Computed values

NiRbAsF<sub>6</sub> (P3) by GGA-PBEsol → formation enthalpy -2.08 eV per atom
HgCa<sub>2</sub>F<sub>6</sub> (Immm) by DFT-LDA → average volume per atom 13.0 Å³/atom
Rh<sub>2</sub>TiHf<sub>3</sub> (P4/mmm) by DFT-LDA → calculated energy band gap 0.00 eV
Cu<sub>4</sub>Mg<sub>4</sub>As<sub>3</sub>P (I4mm) by vdW-DF3-opt2 → formation enthalpy -0.36 eV per atom
In<sub>2</sub>BNP<sub>2</sub> (Cm), under uniaxial strain of -0.75% in the [001] direction by GGA-PBEsol → average volume per atom 16.8 Å³/atom
K<sub>4</sub>CsClI<sub>4</sub> (Immm) by optB86b-vdW (remark: doubtful: it includes the strain energy of another functional's geometry) → energy relative to the composition-weighted average of Cs<sub>5</sub>ClI<sub>4</sub> and K<sub>5</sub>ClI<sub>4</sub> in their Immm forms 7.713 meV atom⁻¹
PdTlRbF<sub>3</sub>Br (Pm) by GW (G₀W₀@HSE06) → calculated energy band gap 4.84 eV
La2NbAsO8 (I-4m2) by MS-PBEl → effective mass of electrons 0.99 m_e
Sn<sub>2</sub>CdMg<sub>2</sub>Te<sub>5</sub> (R3m) by HSE → calculated energy band gap 0.71 eV
Ga<sub>3</sub>NPSb (P3m1) by DFT-LDA → density of states within about 0.2 eV of the Fermi energy 0.171 states/eV per atom
TaLaN<sub>2</sub>O (Ima2) by SevenNet-0 (machine-learned potential) (remark: doubtful) → incompressibility 194 GPa
In<sub>3</sub>Cu<sub>2</sub> (P-3m1) by PBEsol+D3(BJ) → density of states within about 0.2 eV of the Fermi energy 0.357 states/eV per atom
Pt<sub>2</sub>PbSrBa<sub>2</sub>O<sub>6</sub> (Cm), +0.8% biaxial strain parallel to (010) by vdW-DF-cx → calculated energy band gap 0.23 eV
In<sub>3</sub>P<sub>2</sub>Sb (Cm) by GGA-PBEsol → Debye temperature from elastic constants 247.3 K
HfMoSe2Te2 (P-6m2) by HSE (remark: doubtful: it includes the strain energy of another functional's geometry) → formation enthalpy -0.59 eV per atom
RuSrTeO<sub>6</sub> (P312), external pressure of 20 GPa by optB88-vdW → average volume per atom 12.2 Å³/atom
Hf2GaSb3 (P-4m2), at 1.5 GPa by GGA-PBEsol → frequency of the lowest Γ-point optical mode (negative values denote imaginary frequencies) 80.35 1/cm
C11b Cr2Al (I4/mmm), -2% uniaxial strain along [100] by PBEsol+DMFT → largest long-lived d-shell local moment in the paramagnetic state 0.266 μ_B, largest instantaneous d-shell moment m<sub>inst</sub> 1.940 μ_B, quasiparticle mass enhancement 1.315
CdY2Ag (P4/mmm) by HSE → frequency of the lowest Γ-point optical mode (negative values denote imaginary frequencies) 73.21 1/cm
Sr<sub>2</sub>CN<sub>2</sub>F<sub>2</sub> (P-3m1) by WC → average volume per atom 16.6 Å³/atom
Pb<sub>5</sub>SSe<sub>4</sub> (I4/mmm) by DFT-LDA (remark: doubtful: the gap is so narrow that the bands may be inverted) → effective mass of electrons 0.11 m_e
Al<sub>4</sub>Co<sub>2</sub>Rh (R-3m) by PBEsol+DMFT → largest long-lived d-shell local moment in the paramagnetic state 0.186 μ_B, largest instantaneous d-shell moment m<sub>inst</sub> 1.327 μ_B, quasiparticle mass enhancement 1.307
epsilon-FeSi-type nickel monosilicide by HSE → calculated energy band gap 0.00 eV [expt.: NiSi (Pnma): band gap 0 eV (a metal, no gap)]
Rh<sub>6</sub>La<sub>2</sub>BC (Fm-3m) by MS1 → density of states within about 0.2 eV of the Fermi energy 0.544 states/eV per atom
Heusler FeCo2Ge (Fm-3m), +1.2% uniaxial strain along [110] by r²SCAN → D<sub>calc</sub> 8.774 g/cm^3, mean nearest-neighbour distance 2.464 Å, shortest Ge–X distance (X in the first shell) 2.464 Å, maximum first-shell bond length around germanium 2.484 Å, ⟨ε<sub>⊥</sub>⟩ -0.330 %
Al<sub>2</sub>NaS<sub>3</sub>I (Cm) by GGA-PBEsol → incompressibility 26 GPa
Be<sub>4</sub>TeO<sub>3</sub> (P-43m) by GGA-PBEsol → Debye temperature from elastic constants 528.2 K
SbGeSi<sub>6</sub> (R3) by r²SCAN → phonon-limited in-plane resistivity ρ<sub>ab</sub> at room temperature 69.13 μΩ-cm, phonon resistivity ρ<sub>ph</sub> parallel to c at room temperature 67.81 μΩ-cm, dimensionless electron–phonon coupling λ<sub>el</sub>-ph 0.750, electron mean free path at room temperature 3.882 nm
c-zirconium oxide by WC → average volume per atom 10.8 Å³/atom [expt.: volume 10.99 Å³/atom (diffraction)]
AlPd<sub>2</sub>Zr (Immm) by HSE → density of states within about 0.4 eV of the Fermi energy 0.457 states/eV per atom
Ba4N2FCl (R-3m) by r²SCAN → formation enthalpy -1.78 eV per atom
W<sub>2</sub>NbTaC<sub>2</sub> (Pm) by PET-OMat-S (machine-learned potential) → average volume per atom 13.3 Å³/atom